Within PBEsol, V3Al2N (space group P4132, No. 213) (+1% biaxial strain in the (001) plane) is found to have a cell volume per atom of 12 A^3/atom.
Within LDA, Ni2PAsSe6 (space group Cm, No. 8) (-3.6% biaxial strain in the (001) plane) is found to have a cell volume per atom of 19 A^3/atom.
When unstrained BaTiO3 (Pm-3m) is measured, the volume is 12.86 Å³/atom (diffraction). Within PBEsol, cubic perovskite BaTiO3 (+1% uniaxial strain along [111]) is found to have a cell volume per atom of 13 A^3/atom.
Experimentally, unstrained Si (Fd-3m) has a volume of 20.02 Å³/atom (diffraction). 4H-Si (space group P63/mmc, No. 194) (+1% biaxial strain in the (11-20) plane) was studied in PBEsol, where its cell volume per atom equals 20 A^3/atom.
Experimentally, Ta2C (P-3m1) has a volume of 13.77 Å³/atom (293 K, diffraction). alpha-Ta2C (space group P-3m1) was studied in LDA, where its cell volume per atom equals 13 A^3/atom.
Measurements on unstrained AlTaO4 (Pbcn) find a volume of 10.06 Å³/atom (diffraction). AlTaO4 (space group Pbcn) (+1.6% biaxial strain in the (010) plane) was studied in r²SCAN, where its cell volume per atom equals 10 A^3/atom.
Within MACE-MPA-0 (machine-learned potential), CdSi2 (space group R-3m, No. 166) is found to have a cell volume per atom of 20 A^3/atom.
Within GFN1-xTB (tight binding), SnBi4Te7 (space group P-3m1, No. 164) (+2.4% biaxial strain in the (0001) plane) is found to have a cell volume per atom of 30 A^3/atom.
TiZrO4 (space group P-4m2, No. 115) was studied in BLYP, where its cell volume per atom equals 11 A^3/atom.
Co3Ag2Cu (space group P3m1) (-0.8% biaxial strain in the (0001) plane) was studied in MACE-MPA-0 (machine-learned potential), where its cell volume per atom equals 14 A^3/atom.
cubic Mn3Ga (space group Fm-3m) (+4.5% uniaxial strain along [110]) was studied in MACE-MPA-0 (machine-learned potential), where its cell volume per atom equals 13 A^3/atom.
Sr2TiN2Br2 (space group I4/mmm, No. 139) (at 20 GPa) was studied in SevenNet-l3i5+D3(BJ) (machine-learned potential), where its cell volume per atom equals 16 A^3/atom.
As measured, AgInTe2 (I-42d) has a volume of 33.02 Å³/atom (diffraction). chalcopyrite AgInTe2 was studied in MACE-MPA-0+D3(BJ) (machine-learned potential), where its cell volume per atom equals 33 A^3/atom.
Experiment gives CuBr (F-43m) a volume of 23.09 Å³/atom (diffraction). Within r²SCAN, gamma-CuBr (space group F-43m, No. 216) is found to have a cell volume per atom of 23 A^3/atom.
Within PET-OMat-S (machine-learned potential), LuRhCo (space group Imma, No. 74) (+3% biaxial strain in the (001) plane) is found to have a cell volume per atom of 16 A^3/atom.
Experiment gives NaCl (Fm-3m) a volume of 22.19 Å³/atom (diffraction). NaCl was studied in RPBE, where its cell volume per atom equals 25 A^3/atom.